Zr₃CN₂ (space group P-3m1), biaxially strained by +1.5% in the (11-20) plane by DFT (PBEsol) => calculated band gap 0.00 eV
ordered ZnSn₀.₅Ge₀.₅N₂ (space group Pc), +1.5% uniaxial strain parallel to [001] by HSE06@PBE => calculated band gap 1.86 eV
GaInS₃ (space group P6₃/mmc) by HSE06+D3(BJ) => calculated band gap 0.69 eV [measured: GaInS3 (P61): band gap = 2.73 eV (imaging spectroscopic ellipsometry)]
Cu3Au-type Ir₃Pa, biaxially strained by +2.4% in the (001) plane by DFT (r2SCAN) => calculated band gap 0.00 eV
Ge₇Si₅ (space group P3m1) by GFN1-xTB (tight binding) (remark: doubtful: the gap is so narrow that the bands may be crossed or inverted) => calculated band gap 0.10 eV
NaGe₅ (space group P-42₁m), +2% uniaxial strain parallel to [110] by DFT (PBEsol) => calculated band gap 0.00 eV
MgZrOs2C4 (space group P4mm), -1% biaxial strain in the (110) plane by DFT (PBE) => calculated band gap 0.00 eV
SrSbFeMnO₆ (space group R3) by HSEsol => calculated band gap 1.93 eV
SnC (space group P63mc), +3% biaxial strain in the (0001) plane by DFT-LDA => calculated band gap 0.48 eV
ordered Cd₀.₂₅Zn₀.₇₅Se (space group P-43m) by DFT (PBEsol) => calculated band gap 0.97 eV [measured: Cd0.25Zn0.75Se (alloy, F-43m): band gap = 2.46 eV (film, 15 K, photoluminescence)]
ScIn2AlO6 (space group R3), +2.4% biaxial strain in the (0001) plane by optB86b-vdW => calculated band gap 2.63 eV
ordered MoS₀.₅Se₁.₅, nanosheet, ε_yy = +2%, other strain components zero, y in-plane and ⊥ shortest lattice vector by HSEsol => calculated band gap 2.02 eV
cubic NaTaO3 (space group Pm-3m), +3% uniaxial strain along [001], other dimensions held by hybrid DFT (HSE06) => calculated band gap 3.49 eV [measured: unstrained NaTaO3 (perovskite): band gap = 4.0 eV (approximate value)]
MgPb (space group Pmma), +2% uniaxial strain along [010] by DFT (PBE) => calculated band gap 0.00 eV
ScYB₂O₆ (space group R-3), biaxially strained by +3% in the (0001) plane by DFT (r2SCAN) => calculated band gap 4.96 eV
wurtzite indium nitride (space group P6₃mc) by PBE0 => calculated band gap 1.09 eV [measured: band gap = 0.7 eV (photoluminescence)]